Formula	Space group	System	Theory	Remark	Result	lab value
B2NP	R3m	-	LDA	-	lowest optical phonon frequency at Γ (imaginary shown as negative) 300.9 cm⁻¹	-
cubic perovskite BaNbO3	-	-	LDA	-	compression modulus 203 GPa	-
bcc iron	-	-	LDA	-	density of states N(E) averaged over approximately EF ± 0.2 eV 1.046 states/eV per atom; Fermi-surface average of vF 4.198 10⁵ m/s; spin polarization near the Fermi level 31.16 %; maximum local spin moment 1.930 Bohr magnetons	ordered moment = 2.2 μB (for Fe, neutron scattering)
PbZnSiS4	R3m, #160	biaxially strained by -0.5% in the (0001) plane	PBEsol	-	density of states N(E) averaged over approximately EF ± 0.2 eV 0.245 states/eV per atom	-
Na2AuP	Cmcm	+1% uniaxial strain along [001], other dimensions held	PBE	without LO-TO splitting	highest optical phonon frequency at Γ 328 cm⁻¹	-
GeSiN2O	Cm, #8	biaxially strained by -1.6% in the (100) plane	PBE	-	strain-induced change in total energy 5.880 meV/atom; average in-plane stress (tensile positive) -4.215 GPa	-
YMnSi	P4/nmm, #129	-	RPBE	doubtful: it includes the strain energy of another functional's geometry	ΔHf -0.57 eV atom⁻¹	-
Li2TaNbO6	R3, #146	-3% strain along [0001], no Poisson relaxation	HSE06@PBE	-	calculated minimum direct band gap 5.653 eV	-
Mn2CuCoGe2	P-6m2, #187	-	PBE	-	volume per atom 12.9 Å3/atom	-
Ir2Pd3	Immm, #71	shear strain of +2.4% between the [001] and [100] directions	PBEsol	-	mean nearest-neighbour distance 2.676 Å; shortest Ir nearest-neighbour distance 2.635 Å; maximum first-shell Ir–neighbour separation r_max 2.762 Å	-
Pb2CaI6	P3m1, #156	-	LDA	-	me* 0.30 m_e	-
cubic PZO	Pm-3m, #221	at 6 GPa	PBEsol	-	lowest optical phonon frequency at Γ (imaginary shown as negative) -138.4 cm⁻¹	-
CdHgZnS3	P3m1, #156	biaxially strained by -1.2% in the (0001) plane	WC	-	calculated band gap 0.40 eV	-
Co2ZrSnH6	Amm2, #38	spin polarization neglected	PBE	-	unit-cell parameter a 4.568 Å; b-axis length 3.432 Å; c 11.26 Å; crystal density 6.282 g/cc; mean nearest-neighbour distance 1.736 Å	-
Ti7V	P-6m2, #187	-	MACE-MPA-0 (machine-learned potential)	-	ΔHf 0.05 eV atom⁻¹	-
Zr2NbHfSi4	Pm	-	PET-OMat-S (machine-learned potential)	-	lowest optical phonon frequency at Γ (imaginary shown as negative) 126.8 cm⁻¹	-